First-principles data

[HSEsol] KLaMgTeO6 (P2_1/m): formation energy = -2.37 eV per atom
[r²SCAN] LiCa2ZnN (P4/mmm): formation energy = -0.44 eV per atom
[r²SCAN] Sr2HfTiO6 (P2_1/c): formation energy = -3.56 eV per atom
[PBEsol] Pt3BiSb2 (Cmcm): formation energy = -0.37 eV per atom
[r²SCAN] TiNbCoNiSi2 (Pmc2_1): formation energy = -0.78 eV per atom
[r²SCAN] Th3As5S (Pmmn): formation energy = -1.43 eV per atom
[r²SCAN] BeP2 (C2/c): formation energy = -0.40 eV per atom
[r²SCAN+rVV10] Ti6Au3Tl (P-6m2): formation energy = -0.03 eV per atom
[r²SCAN] MnNi2InN (P-3m1): formation energy = -0.21 eV per atom
[r²SCAN+rVV10] Mg2RhAgSb2 (P-4m2): formation energy = -0.42 eV per atom
[r²SCAN] NaCaPO4 (Pnma): formation energy = -2.87 eV per atom [experimental value: NaCaPO4 (beta, orthorhombic low-temperature phase, Pna21): formation enthalpy = -2018 kJ/mol (powder, 298.15 K, acid-solution calorimetry in 5 N HCl)]
[r²SCAN] V5W15Mo2SnBi (I4mm): formation energy = -0.01 eV per atom
[r²SCAN] Ca7CdO8 (P4/mmm): formation energy = -2.98 eV per atom
[r²SCAN] TaIn (P4/nmm), spin polarization neglected: formation energy = 0.22 eV per atom
[r²SCAN] RhPd3Si2 (Pn-3m): formation energy = -0.72 eV per atom
[HSE06+D3] LiCu2SbS4 (I-42m): formation energy = -0.53 eV per atom
[r²SCAN+rVV10] Zr2As (I4/mmm): formation energy = -1.03 eV per atom
[r²SCAN] Ta3Co2Ga2 (I4/mmm): formation energy = -0.08 eV per atom
[HSE06] CuZnAl2GeSi2BN8 (P2): formation energy = -0.84 eV per atom
[r²SCAN] Li3CoSn2O8 (P-1): formation energy = -1.66 eV per atom
[r²SCAN+rVV10] RuTe2 (Pa-3): formation energy = -0.41 eV per atom [experimental value: formation enthalpy = -0.618 eV/atom (pyrite type, 298 K)]
[r²SCAN] Hf2CN (R-3m): formation energy = -1.58 eV per atom
[r²SCAN+U] Li5CuCo3Si3O12 (Pc): formation energy = -2.29 eV per atom
[r²SCAN] KCa6O6(O2) (P2_1/c): formation energy = -2.71 eV per atom
[r²SCAN+rVV10] BiI3-type VBr3: formation energy = -1.16 eV per atom [experimental value: formation enthalpy = -433.5 kJ/mol (298 K)]
[r²SCAN+rVV10] Sr4SiTeSe (Pnma): formation energy = -1.36 eV per atom
[r²SCAN+rVV10] Li4RhH5 (I4/m): formation energy = -0.45 eV per atom
[r²SCAN] Ti9(SH)S17 (P3m1): formation energy = -1.44 eV per atom
[r²SCAN] Sr2FeTiO6 (Fm-3m): formation energy = -2.83 eV per atom
[r²SCAN] La2Pd3Hg5 (Ibam): formation energy = -0.53 eV per atom
[r²SCAN+rVV10] GeAs2Te4 (P4_2/m): formation energy = 0.02 eV per atom
[r²SCAN] Ti2Mn3Ge (P6_3/mmc): formation energy = -0.29 eV per atom